Computed values

| formula | space group | case | theory | remark | result | experimental value |
|---|---|---|---|---|---|---|
| GaSr$_{2}$SbO$_{6}$ | I4/m | - | an optimally tuned hybrid with spin-orbit coupling | - | calculated electronic band gap 4.14 eV | band gap 3.83 eV (B-site ordered tetragonal double perovskite, powder, 300 K, diffuse reflectance) |
| In2O2(CO3) | Pnma | - | DFT-HSE06 | - | V/N 12.4 Å³/atom | - |
| Li$_{8}$K$_{7}$Sb$_{3}$ | P$\bar{3}$m1 | - | DFT-r2SCAN | - | calculated electronic band gap 0.00 eV | - |
| Pb$_{2}$NaCsTe$_{3}$ | R3m | - | r²SCAN, of the electrons alone, at long wavelengths | - | index of refraction 3.047; refractive index anisotropy (Δn) 0.767 | - |
| SnMgBa | P4/nmm | - | DFT-r2SCAN | - | ΔE$_{f}$ -0.70 eV/atom | - |
| InNaCs$_{2}$Br$_{6}$ | Fm$\bar{3}$m | - | r²SCAN+rVV10 | - | magnetization M 0.00 Bohr magnetons per atom | - |
| rubidium zirconate | C2/m | - | DFT-HSE06 | - | calculated E$_{g}$ (direct) 5.01 eV | - |
| PtPdTe$_{4}$ | P2/m | - | r²SCAN+rVV10 | - | spectral width of the hyperbolic region 0.00 eV; C*$_{ab}$ 2; lightness index L* 87; CIELAB red–green component -1; b* color value (+ yellow, − blue) 2; plasma energy (minimum over polarisation directions) 4.11 eV | - |
| CaMg2OsH8 | P-3m1 | - | DFT-r2SCAN | - | magnetization M 0.00 Bohr magnetons per atom | - |
| BeCoB$_{3}$ | Pmn2$_{1}$ | - | DFT-r2SCAN | - | ΔE$_{f}$ -0.01 eV/atom | - |
| GaSi$_{2}$P | R3m | - | DFT-r2SCAN | - | V/N 20.2 Å³/atom | - |
| CuCaP | P6$_{3}$/mmc | - | a calculation of effective masses (r²SCAN on HSE06's structure, without spin-orbit coupling) | - | lowest hole effective mass in any crystal direction 0.16 m0; hole effective mass in the heaviest direction 0.90 m0; VB1–VB2 splitting at the VBM 0.00 eV; smallest vertical gap to the next band up among states near the conduction band edge 0.04 eV; smallest separation ΔE$_{min}$ to the next band for near-edge hole states 0.00 eV | CuCaP (P63/mmc): hole mass 0.44 m_e (film) |
| PtCo$_{2}$CaO$_{6}$ | Cmcm | - | DFT-r2SCAN | without LO-TO splitting | top zone-centre optical mode 653 cm⁻¹ | - |
| AlLiSi$_{2}$N$_{4}$ | Cmc2$_{1}$ | - | DFT-r2SCAN | - | density ρ 3.17 g/cm³; cohesive energy per atom 5.55 eV/atom | - |
| BS | Pnnm | - | r²SCAN+rVV10 | - | density ρ 2.77 g/cm³; energy above the lowest-energy combination of other phases 149 meV atom⁻¹; cohesive energy per atom 5.03 eV/atom | - |
| GeP | Fm-3m | wavelength: 800, thickness: 10 | PBEsol, for the best-conducting or the mean polarisation | - | threshold energy for interband transitions to give ε″ = 1 (most conductive or averaged polarisation) 0.93 eV | - |